First-principles data

[r2SCAN meta-GGA] 27R-silicon carbide, (0001) plane strained biaxially by +1.6%: theoretical smallest direct gap = 3.572 eV; vs experiment: unstrained SiC (3C, F-43m): smallest direct gap = 6.0 eV (298 K)
[GW (G₀W₀@r2SCAN)] Ti2Ca3O7 in I4/mmm: theoretical smallest direct gap = 4.186 eV; vs experiment: Ti2Ca3O7 (Cmc21): band gap = 3.94 eV (single crystal, 300 K, optical absorption)
[DD-RSH-CAM+SOC] MgZn2As2 in P-3m1: theoretical smallest direct gap = 1.515 eV
[rVV10] AuCuAl2Se4 in I-4, +3.38% shear strain between [100] and [001]: theoretical smallest direct gap = 0.486 eV
[rVV10] NO2 in Im-3, at 2 GPa: theoretical smallest direct gap = 2.570 eV
[DFT-LDA] ZrAl2BaO6 in P-3m1, with the lattice vectors of PbAl2ZrO6: theoretical smallest direct gap = 2.251 eV
[DD-RSH-CAM] AgGaTe2 in I-42d, +3.6% shear strain between [100] and [001]: theoretical smallest direct gap = 1.293 eV; vs experiment: unstrained AgGaTe2 (chalcopyrite, I-42d): band gap = 1.32 eV (298 K, direct)
[vdW-DF3-opt2] Mg4S2SeTe in I-42m: theoretical smallest direct gap = 2.206 eV
[HISS] SrCa4O5 in C2/m, -0.8% biaxial strain in the (001) plane: theoretical smallest direct gap = 6.310 eV
[HSE06 hybrid DFT] CsMg4SbBi2 in P4/mmm: theoretical smallest direct gap = 1.324 eV
[DFT-LDA] Bi3AuO6 in P2/m: theoretical smallest direct gap = 1.094 eV
[WC] ZnPtTaLi in F-43m: theoretical smallest direct gap = 1.310 eV
[HSE06 hybrid DFT] B3N2P in I-4m2: theoretical smallest direct gap = 2.718 eV
[HSE06 hybrid DFT] In2AgAsS2 in I-4m2: theoretical smallest direct gap = 0.816 eV
[DD-r2SCANH+SOC] GaInSeTe in P3m1, under biaxial strain of -1.5% in the (0001) plane, other dimensions fixed: theoretical smallest direct gap = 0.959 eV
[DD-r2SCANH] Ag3Cs2H5 in C2/m: theoretical smallest direct gap = 2.946 eV
[r2SCAN+SOC] SnMg2Se4 in I-42m: theoretical smallest direct gap = 2.135 eV
[MN15] ZrHf2S2Se4 in P3m1: theoretical smallest direct gap = 3.087 eV
[DFT-LDA] Cs3Au3P2 in R-3m: theoretical smallest direct gap = 1.121 eV
[B1WC] AlGaN2 in R-3m, uniaxial strain ∥ [0001]: +0.75%: theoretical smallest direct gap = 3.780 eV
[DFT (PBEsol)] SrGeF6 in Fm-3m, +2.4% biaxial strain in the (111) plane, other dimensions held: theoretical smallest direct gap = 6.038 eV
[optB88-vdW] In3AlN4 in R3m (remark: doubtful: the gap is so narrow that the bands may be crossed or inverted): theoretical smallest direct gap = 0.141 eV
[HSE06 hybrid DFT] calcium metavanadate in C2/m, uniaxial strain ∥ [001]: -1%: theoretical smallest direct gap = 4.519 eV
[DFT (PBEsol)] PdRb2H6 in Fm-3m, uniaxial strain ∥ [110]: +0.8%: theoretical smallest direct gap = 3.424 eV